DFT results

## zb-AlN:Mg,V with Mg on 16.7% and V on 8.33% of cation sites, no applied stress, one SQS realization with cell contents Al₃₆Mg₈V₄N₄₈
PBEsol results
remark: not checked against measurements
a-axis lattice parameter: 4.437 Å

## Te-doped polar orthorhombic HfO₂ (Pca2₁) with Te on 3.12% of cation sites, no applied stress, one SQS realization with cell contents Hf₃₁TeO₆₄
PBEsol results
remark: not checked against measurements
a-axis lattice parameter: 5.240 Å
b: 5.026 Å
unit-cell dimension along the c axis: 5.048 Å

## (Mg, Ta)-codoped w-AlN with Mg on 33.3% and Ta on 16.7% of cation sites, no applied stress, one SQS realization with cell contents Al₂₄Mg₁₆Ta₈N₄₈
r²SCAN results
remark: not checked against measurements
a-axis lattice parameter: 3.279 Å
unit-cell dimension along the c axis: 5.022 Å

## SrCu2Ga (R-3m)
RPBE results
a-axis length: 4.3442 Å
length of lattice vector c: 16.3165 Å
measured: a = 4.271, c = 15.925 Å (diffraction)

## Ce-substituted anatase TiO₂ (4 Ce on Ti sites per 8 formula units), one special quasirandom structure, stress-free, space group P21, axes of the ideal anatase cell ordered a ≤ b
r2SCAN+rVV10 results
remark: not checked against measurements; the anatase cell is probably only metastable; the anatase cell is partly reconstructed
cell length a: 4.156 Å
lattice constant b: 4.156 Å
length of lattice vector c: 9.796 Å
V/Z: 42.05 Å³
largest absolute difference between a cell angle and 90°: 4.3 deg

## polar orthorhombic (Pca21) Hf₀.₅Zr₀.₅O₂ with La on 6.25% of the cation sites and F on 3.12% of the anion sites, no applied stress, one SQS realization with cell contents Hf₁₅Zr₁₅La₂O₆₂F₂
PBEsol results
remark: not checked against measurements
a-axis lattice parameter: 5.279 Å
b: 5.078 Å
unit-cell dimension along the c axis: 5.103 Å

## w-Al₀.₆₇Sc₀.₃₃N:(Mg,O) with Mg substituting 8.33% of cations and O substituting 8.33% of anions, no applied stress, one SQS realization with cell contents Al₂₈Sc₁₆Mg₄N₄₄O₄
r2SCAN+rVV10 results
remark: not checked against measurements
a-axis lattice parameter: 3.292 Å
unit-cell dimension along the c axis: 4.944 Å

## (Zn, Si)-codoped w-AlN with Zn on 8.33% and Si on 8.33% of cation sites, (0001) film, -2% epitaxial strain, one Al₄₀Zn₄Si₄N₄₈ SQS supercell
PBEsol results
remark: not checked against measurements
a-axis lattice parameter: 3.047 Å
unit-cell dimension along the c axis: 5.056 Å